Formula	Symmetry	Functional	Mean atomic volume [Å3/atom]	observed
BaNb2O3(AsO4)2	R-3m	DFT-r2SCAN	16	-
ZrMnSi	Pnma	DFT-r2SCAN	16	-
CaNi2As2	I4/mmm	revTPSS	16	-
Ba2MgB6O12	R-3	DFT-r2SCAN	11	volume 11.57 Å³/atom (293 K, diffraction)
Mg2Mn3O8	C2/m	r²SCAN+U	10	-
Ca2RhCu3	Cm	DFT-r2SCAN	18	-
SrTeO4	I41/a	DFT-r2SCAN	15	SrTeO4 (Pbcn): volume 15.40 Å³/atom (295 K, diffraction)
LuSnSbO6	P312	DFT-r2SCAN	12	-
NdErFe17	R3m	DFT-r2SCAN	14	-
K3CoI5	Pnma	r²SCAN+U+rVV10	40	-
Sc3TiO6	R3	DFT-r2SCAN	11	-
TlInS2	R-3m	DFT-r2SCAN	24	volume 23.39 Å³/atom (diffraction)
Hg3TeS2	Cc	r²SCAN+rVV10	28	-
zircon-type CeSiO4	-	DFT-r2SCAN	13	volume 12.49 Å³/atom (diffraction)
La5Pt6	Cmmm	DFT-r2SCAN	25	-
hexagonal BaCoO3	-	DFT-r2SCAN	13	BaCoO3 (P-6m2): volume 13.11 Å³/atom (diffraction)
Mn5Ga2Si	I4/mmm	DFT-r2SCAN	13	-
Ti2Ta3W	P-1	DFT-r2SCAN	17	-
YAl3O6	C2/c	DFT-r2SCAN	11	-
TlGaTe2	I4/mcm	DFT-r2SCAN	32	volume 30.48 Å³/atom (diffraction)
Fe3Co4	I4/mmm	DFT-r2SCAN	11	-
AgCdInPo3	Cm	r²SCAN+rVV10	37	-
Bi3ScO6	R-3	DFT-r2SCAN	16	-
MnSc2Se2S2	Cm	DFT-r2SCAN	22	-